Calculated properties

NbHf₄C₄ [I4/m, No. 87], (110) face, terminated by a half layer of Nb over HfC; r²SCAN; average surface stress (fxx + fyy)/2 (positive in tension): 0.8 N/m
V₂Te₂O₇F₂ [P1̄, No. 2]; r2SCAN+U+rVV10; local magnetic moment on V: 0.72 Bohr magnetons
NbNdNaKO₅ [P4/nmm, No. 129], (001) face, terminated by a half layer of K over O, from the bulk band edges; r²SCAN (remark: 4f levels left out); E_vac − E_CBM: 0.5 eV
Si, Se-In pair (Se_Si–In_Si); HSE (remark: at or just beyond a band edge in HSE06); ε(0/-) − Ev: 1.23 eV; Ec − ε(0/-): -0.09 eV
BaB₂Se₄ [Cccm, No. 66], B vacancy; r2SCAN+rVV10 with HSE06 band edges; photoluminescence linewidth at 300 K for recombination of a conduction-band electron with the defect in charge state 0: 0.49 eV
hexagonal La₂O₃, Y-Y pair (Y_La–Y_La); HSE; Eb (Fermi level at the host's own trapped hole's level, > 0 is attractive): 0.04 eV; Eb (Fermi level in the middle of the gap, > 0 is attractive): 0.03 eV; Eb (neutral defects, > 0 is attractive): 0.03 eV
ErNiB4 [Pbam]; r²SCAN; mean atomic volume: 9 Å^3/atom [measured: ErNiB4 (I4/mmm): volume = 9.97 Å³/atom (diffraction)]
orthorhombic perovskite CaCoO3 [Pnma]; r2SCAN+U; dNN(Co–O): 1.78 angstrom; dNN(Ca–O): 2.28 angstrom
Sr3Pd4Bi4 [Immm], (100) surface, ending in Sr3Pd4Bi4 over Sr3Pd4Bi4; r2SCAN+rVV10; workfunction: 3.5 eV
Y3CuO6 [P-1], Y vacancy, site 2i at 0.39 0.47 0.73; r2SCAN with HSE06 band edges (remark: further charges may be stable); ε(2+/+) − Ev: 0.27 eV; Ec − ε(2+/+): 1.99 eV; ε(+/0) − Ev: 0.72 eV; Ec − ε(+/0): 1.54 eV; ε(0/-) − Ev: 1.22 eV; Ec − ε(0/-): 1.04 eV
Ir₅Co₄ [Immm, No. 71], (011) face, terminated by CoIr₂ over Co₂Ir; r²SCAN; E_surf: 2.1 J m⁻²
Al₄Ca [I4/mmm, No. 139], (001) face, terminated by a half layer of Ca over Al; r²SCAN; vertical relaxation of surface calcium (negative towards the centre of the slab): -0.19 angstrom
hexagonal Na₃P [P6₃/mmc, No. 194], (101̄1) face, terminated by Na over 2 Na; r²SCAN; unoccupied surface-state depth (Ec − Ess): 0.25 eV; average surface stress (fxx + fyy)/2 (positive in tension): 0.3 N/m
BaSi₆N₈ [Imm2, No. 44], N vacancy, crystallographic site 4c, frac. coords. [0.22, 0, 0.54]; r2SCAN with HSE06 band edges; ε(-/2-) − Ev: 4.24 eV; Ec − ε(-/2-): 0.28 eV
Ta₃LaO₉ [C2/m, No. 12], Ta vacancy, most favourable growth environment for this defect, position 4i, (x, y, z) = (0.42, 0, 0.26); r2SCAN with HSE06 band edges (remark: further charges may be stable); defect formation energy ΔHD,q (q = +3, EF = EV): 3.66 eV; defect formation energy ΔHD,q (q = +2, EF = EV): 4.65 eV; defect formation energy ΔHD,q (q = +1, EF = EV): 6.17 eV; defect formation energy ΔHD,q (q = 0, EF = EV): 7.46 eV; defect formation energy ΔHD,q (q = -1, EF = EV): 8.81 eV; defect formation energy ΔHD,q (q = -2, EF = EV): 10.96 eV
AgCuIn2S4 [I-4], (101) surface, ending in S over In, from the bulk band edges; HSE; E_vac − E_CBM: 4.9 eV